Q: What does MACE-MPA-0 (machine-learned potential) give for PdAuNiSn2 (P3m1, #156)?
A: The volume is 18.7 Å³ per atom.

Q: What does HSE06 give for Cl substituting for Se (site 2 of 2) in a sheet of Mo4S5Se2Te (1 in 8)?
A: The computed widest gap near the Fermi level is 1.123 eV, the computed gap between filled and empty levels is 1.123 eV, the net spin moment of the cell is 1 μB and the largest spin moment on one atom is 0.713 μB.

Task: estimate the r2SCAN result for Si_Ga (site 1 of 3) in In2Ga5Sb7 (I-4m2, #119) (1 in 10).
Answer: lattice constant a 4.441 Å, lattice constant c 43.70 Å, mean distance from the doped site to its 4 nearest neighbours 2.647 Å and change in volume per atom 0.612 %

Q: What does HSE06 give for the (10-10) surface of Y2Ni3Cu (P63/mmc) (4.4 Å film)?
A: The density of states within about 0.2 eV of the Fermi level is 0.622 states/eV per atom.

Task: estimate the HSE06 result for neutral Mn_Zn (6-fold site) in MnZn2WO6 (R3, #146) (40-atom cell) (remark: not the ground state).
Answer: computed widest gap near the Fermi level 2.944 eV, computed gap between filled and empty levels 2.944 eV, net spin moment of the cell 25 μB and largest spin moment on one atom 4.368 μB

Task: estimate the r2SCAN result for Zr4TaN4 (I4/m, #87).
Answer: formation energy -1.67 eV per atom

Q: What does r²SCAN+rVV10 give for Pt_Pd (site 2 of 4) in Pd9Cu2Bi (P4/mmm, #123) (1 in 18) (remark: doubtful: it includes the strain energy of another functional's geometry)?
A: The substitution energy is -0.09 eV.

Task: estimate the LDA result for Ag substituting for Mo in Mo2GaC MAX phase (P63/mmc) (25% Ag).
Answer: density of states within about 0.4 eV of the Fermi level 0.608 states/eV per atom

Task: estimate the MACE-MPA-0 (machine-learned potential) result for Sr2CaPbSe4 (P2/m).
Answer: shear modulus (Hill average) 27.40 GPa, Young's modulus (Hill average) 68.09 GPa, Poisson's ratio (Hill average) 0.242, longitudinal speed of sound in a polycrystal 3.964 km/s, transverse speed of sound in a polycrystal 2.312 km/s and elastic Debye temperature 246.0 K

Q: What does HISS+SOC give for the SrSn2As2(11-20) surface (R-3m, #166) (6.3 Å film)?
A: The electron affinity is 3.04 eV.

Q: What does r²SCAN+rVV10 give for the In3AlAs4(11-20) surface (P3m1, #156) (6.3 Å film)?
A: The ionization energy is 5.51 eV.

Q: What does r²SCAN+D3(BJ) give for neutral V_Ag in a sheet of Ag2HfCl6 (36-atom cell, from the pure elements) (remark: doubtful: it includes the strain energy of another functional's geometry)?
A: The formation energy is 1.10 eV.

Q: What does rev-vdW-DF2 give for GeGaBiSe (P3m1, #156)?
A: The volume is 28.3 Å³ per atom.

Q: What does HSE06+D3 give for a two-dimensional crystal of ZrSn2Se6 (R-3, #148) (2 layers)?
A: The computed smallest direct gap is 1.238 eV.

Task: estimate the HSE06 result for Mg2Cd3SeSTe3 (C2221, #20).
Answer: mean distance from S to its 4 nearest neighbours 2.588 Å

Task: estimate the r2SCAN result for neutral V_Sn (next to 4 Sn) in Sn3Si5 (P3m1, #156) (32-atom cell) (remark: doubtful).
Answer: density of states within about 0.4 eV of the Fermi level 0.204 states/eV per atom

Q: What does PBEsol give for a neutral Si vacancy in Ta4AlSi (P4/mcc) (24-atom cell, from the pure elements)?
A: The formation energy is 3.50 eV.

Q: What does r²SCAN+rVV10 give for neutral V_Sn in La4CoSnBi (P21/m, #11) (28-atom cell, from the pure elements)?
A: The formation energy is 3.34 eV.

Task: estimate the HISS result for Y2InSn2 (P4/mbm, #127).
Answer: computed band gap 0.00 eV

Task: estimate the HSEsol result for the (100) surface of InSnBi (I4mm) (9.0 Å film) (remark: doubtful: it includes the strain energy of another functional's geometry).
Answer: surface energy 0.46 J/m²

Q: What does PET-OMAD-S (machine-learned potential) give for VRu3 (Cmcm)?
A: The volume is 13.2 Å³ per atom.

Task: estimate the PBEsol result for the (10-10) surface of LaAgAl4Ge2 (R-3m) (6.1 Å film).
Answer: surface energy 1.20 J/m²

Q: What does r2SCAN give for a neutral W vacancy in Ta2W2VC5 (I4/mmm) (50-atom cell, from the pure elements)?
A: The formation energy is 0.66 eV.

Task: estimate the DD-PBE0 result for a vanadium atom occupying a Zr lattice site in m-ZrO2 (1 in 8).
Answer: computed widest gap near the Fermi level 3.519 eV, computed gap between filled and empty levels 3.519 eV and net spin moment of the cell 1 μB
In experiments on undoped ZrO2 (P21/c), the band gap is 5.5 eV.